{"compound": "F2 Sn1 (111) surface", "space_group": "Fm-3m", "system": "13.4 Å thick", "method": "PBEsol", "remark": "doubtful", "calculated band gap Eg [eV]": 3.41}
{"compound": "Co2ZrSi2", "space_group": "I4/mmm", "system": "(100) surface, 9.3 Å film", "method": "r2SCAN", "electron work function [eV]": 4.54}
{"compound": "WMoSi4", "space_group": "C2/m", "system": "(100) surface, 12.1 Å film", "method": "PBEsol", "⟨dNN⟩ [Å]": 2.561, "extent of the slab's atomic coordinates along the surface normal [Å]": 10.21, "minimum distance between any two atoms [Å]": 2.509}
{"compound": "Al3 Ga1 In2 Sb6", "space_group": "Cm", "method": "PET-OMat-S (machine-learned potential)", "volume [Å³/atom]": 32.2}
{"compound": "Bi3 Sb1 Te6", "space_group": "Pm", "method": "r2SCAN+D3(BJ)", "volume [Å³/atom]": 34.5}
{"compound": "C5 Si4 Sn1", "space_group": "I-4m2", "method": "GFN1-xTB (tight binding)", "calculated largest energy gap near the Fermi level [eV]": 1.823, "calculated highest occupied to lowest unoccupied eigenvalue gap [eV]": 1.823}
{"compound": "α-NaS", "observed": "NaS (R-3m): volume = 26.23 Å³/atom (diffraction)", "method": "PET-OMat-S (machine-learned potential)", "volume [Å³/atom]": 22.9}
{"compound": "TiTaC2", "space_group": "P4/mmm", "method": "PBEsol", "mean density of states in a window of roughly ±0.2 eV centred on EF [states/eV per atom]": 0.295, "mean Fermi velocity ⟨vF⟩ [10⁵ m/s]": 6.878}